Simulation summary

We ran vdW-DF-cx on HgSO4 (space group Pmn21) and found that its volume is 12.9 Å³/atom. When HgSO4 (Pmn21) is measured, the volume is 12.65 Å³/atom (diffraction). When ZnSe (geometry optimized with r2SCAN) is calculated with r2SCAN with independent particles and G0W0's gap, at 589 nm, the refraction index is 2.54 and the linear birefringence is 0.000. As measured, it has a refractive index of 2.4 (at 2500 nm). When B11 ZrAg (space group P4/nmm, No. 129) is calculated with r2SCAN+D3, the formation energy is -0.12 eV atom⁻¹. We ran LDA on B2 TiFe and found that its bulk modulus B0 is 227 GPa. We ran HSE06 on CsYHgSe3 (space group Cmcm, No. 63) and found that its volume is 32.2 Å³/atom. As measured, CsYHgSe3 (Cmcm) has a volume of 30.65 Å³/atom (153 K, diffraction). We ran vdW-DF2 on gamma-Ag2WO4 (space group Fd-3m) and found that its calculated min. direct gap is 1.60 eV. In the lab, it shows a band gap of 3.21 eV (powder, diffuse reflectance). We ran rev-vdW-DF2 on 1:2 ordered perovskite Ba3MgTa2O9 and found that its calculated electronic band gap is 3.36 eV. We ran r2SCAN+rVV10 on PbFeO(BO3) (space group Pnma, No. 62) and found that its calculated electronic band gap is 1.54 eV. When MnP-type NiSi (space group Pnma) is calculated with B3LYP, the formation energy is -0.36 eV atom⁻¹. Experiment gives it a formation enthalpy of -89.9 kJ/mol (298 K). When Ba2HgS5 (space group Pnma, No. 62) is calculated with HSE06+D3, the calculated electronic band gap is 2.71 eV. When FeTe2O5Br (space group P2_1/c, No. 14) is calculated with AM05, the Fe spin moment is 3.59 μB. As measured, it has an ordered moment of 4.02 μB (single crystal, for Fe, amplitude of incommensurate modulated moment, combined 1.8 K and 5 K data, neutron diffraction). We ran r2SCAN+rVV10 on NbRh3 (space group Pm-3m, No. 221) and found that its energy required to separate the solid into free neutral atoms is 6.64 eV atom⁻¹. We ran LC-ωPBE on Bi6Cu3S10I (space group Pnma, No. 62) (geometry optimized with r2SCAN) and found that its calculated electronic band gap is 5.60 eV. When CuCd(SeO3)2 (space group P2_1/c, No. 14) is calculated with PBE+D3, the formation energy is -0.84 eV atom⁻¹. We ran PBEsol on SrBi2Nb2O9 (space group Cmc2_1, No. 36) and found that its formation energy is -2.36 eV atom⁻¹. We ran LDA on A15 V3Ge (space group Pm-3n) and found that its formation energy is -0.39 eV atom⁻¹. In the lab, it shows a formation enthalpy of -141.2 kJ/mol (cubic, 298 K). We ran PBEsol on sulvanite (Cu3VS4) and found that its cell length a is 5.317 Å. Experimentally, it has a = 5.37 Å (cubic, P-43m cell). When Al is calculated with r2SCAN+D3, the bulk modulus B0 is 98 GPa. In experiments on it, the bulk modulus is 70 GPa. When CaZn2P2 (space group P-3m1, No. 164) is calculated with HSE06, the cell length a is 4.037 Å and the c-axis lattice parameter is 6.827 Å. As measured, CaZn2P2 (P-3m1) has a = 4.038, c = 6.836 Å (CaAl2Si2 type, X-ray diffraction). When NaSc(SeO3)2 (space group Pnma, No. 62) is calculated with BLYP, the formation energy is -1.75 eV atom⁻¹. When MgBr2 (space group P-3m1, No. 164) is calculated with B3LYP (remark: it relaxed far from the starting structure), the formation energy is -1.73 eV atom⁻¹. In the lab, it shows a formation enthalpy of -524.3 kJ/mol (hexagonal, 298 K). We ran r2SCAN+D3 on NaAsSe2 (space group Pbca) and found that its formation energy is -0.65 eV atom⁻¹. When RuIn3 (space group P42/mnm) is calculated with PBE, the cell length a is 7.088 Å and the c-axis lattice parameter is 7.363 Å. Measurements on it find a = 6.995, c = 7.236 Å (powder X-ray diffraction). We ran B3LYP on Rh2S3 (space group Pbcn, No. 60) (geometry optimized with r2SCAN) and found that its calculated min. direct gap is 1.52 eV. In the lab, Rh2S3 (Pbcn) shows a band gap of 0.8 eV (300 K, thermal activation).